vdW-DF2 predicts that GdB6 (space group Pm-3m) has an atomic volume of 10.2 Å3/atom. Experiment gives GdB6 (Pm-3m) a volume of 9.93 Å³/atom (diffraction). r2SCANh gives Re4Si7 (space group Cm) an atomic volume of 13.6 Å3/atom. MS2 gives ceria (CeO2) (space group Fm-3m) an atomic volume of 13.2 Å3/atom. In the lab, it shows a volume of 13.20 Å³/atom (diffraction). rVV10 gives ZnYCsSe₃ (space group Cmcm) a unit-cell edge length a of 4.195 angstrom, a lattice parameter b of 15.828 angstrom and a unit cell dimension c of 11.026 angstrom. Experiment gives it a = 4.141, b = 15.815, c = 10.928 Å (153 K, diffraction, on the paper's own axes). RPBE gives body-centered cubic Rb an atomic volume of 100.5 Å3/atom. Measurements on Rb (Im-3m) find a volume of 88.70 Å³/atom (90 K, diffraction). BEEF-vdW predicts that α-Co₂SiO₄ has an atomic volume of 10.9 Å3/atom. In the lab, it shows a volume of 10.56 Å³/atom (300 K, diffraction). HSE06+D3 gives K₂HgC₄N₄ (space group Fd-3m) a single-crystal elastic constant C33 of 23.5 GPa, a single-crystal elastic constant C44 of 1.8 GPa and a single-crystal elastic constant C66 of 1.8 GPa. BLYP gives B2 MgLa (space group Pm-3m) a unit-cell edge length a of 4.023 angstrom. Measurements on it find a = 3.973 Å (CsCl type). PBE+D3 gives NaAsS₂ (space group P2₁/c) an atomic volume of 22.0 Å3/atom. When it is measured, the volume is 23.00 Å³/atom (diffraction). optB86b-vdW gives marcasite-type RuAs₂ (space group Pnnm) an atomic volume of 16.9 Å3/atom. Measurements on it find a volume of 16.61 Å³/atom (diffraction). revPBE predicts that rock-salt EuO has a unit-cell edge length a of 5.115 angstrom. When EuO (Fm-3m) is measured, a = 5.16 Å (B1 (NaCl)). vdW-DF2 gives CsOH (space group Cmc2₁) a unit-cell edge length a of 4.476 angstrom, a lattice parameter b of 12.009 angstrom and a unit cell dimension c of 4.592 angstrom. r2SCAN+D3 predicts that NaCl-type LaSe has an atomic volume of 28.0 Å3/atom. Experiment gives it a volume of 27.82 Å³/atom (diffraction). r2SCANh predicts that Mg3Sb2 (space group P-3m1) has a unit-cell edge length a of 4.565 angstrom and a unit cell dimension c of 7.224 angstrom. Measurements on it find a = 4.58, c = 7.24 Å (La2O3 type). PBE0 gives rock-salt LaS (space group Fm-3m) (remark: the same as without the splitting, since it is a metal in PBE0) a highest vibrational frequency at Γ including longitudinal-transverse optical splitting of 265 cm⁻¹. HSE06+D3 gives body-centered cubic W a K_0 of 357 GPa. Experimentally, it has a bulk modulus of 311 GPa (bcc). DFT-PBE gives hydrophilite (CaCl₂) an atomic volume of 29.1 Å3/atom. In the lab, it shows a volume of 28.09 Å³/atom (diffraction). vdW-DF3-opt2 predicts that tetragonal SrC₂ (space group I4/mmm) has a unit-cell edge length a of 4.060 angstrom and a unit cell dimension c of 6.768 angstrom. Measurements on it find a = 4.12, c = 6.69 Å (C11). DFT (r2SCAN) predicts that RbBiGeS4 (space group P21/c) has an atomisation energy per atom of 3.42 eV/atom. DFT (r2SCAN) gives SnF₄ (space group I4/mmm) an atomisation energy per atom of 3.94 eV/atom. Measurements on it find a cohesive energy of 3.69 eV per atom (heats of formation). PET-OMATPES (a learned potential that was trained on r2SCAN), at its own relaxed structure and not DFT's predicts that Pd2Ga (space group Pnma) has an atomic volume of 14.7 Å3/atom. In the lab, it shows a volume of 14.54 Å³/atom (diffraction). r2SCANh predicts that magnetoplumbite (Fe₁₂PbO₁₉) has a heat of formation of -1.78 eV/atom. rev-vdW-DF2 gives cubic perovskite CsCaCl3 (space group Pm-3m) a heat of formation of -2.50 eV/atom. HSEsol gives ErPO₄ (space group I4₁/amd) an atomic volume of 11.4 Å3/atom. Measurements on it find a volume of 11.73 Å³/atom (diffraction).